Simulation summary

| crystal | space group | observed | theory | remark | cell volume per atom [Å³ per atom] |
|---|---|---|---|---|---|
| PtF4 | I41md | PtF4 (Fdd2): volume = 12.71 Å³/atom (293 K, diffraction) | PBEsol | doubtful: two programs disagree under PBEsol | 13.0 |
| TaNb3Cr8 | #115 | - | r2SCAN | - | 13.7 |